DFT results

Measurements on ErPt2 (Fd-3m) find a volume of 18.11 Å³/atom (diffraction). When ErPt$_{2}$ (Fd$\bar{3}$m) is calculated with PBEsol, the mean atomic volume is 18.0 Å³/atom.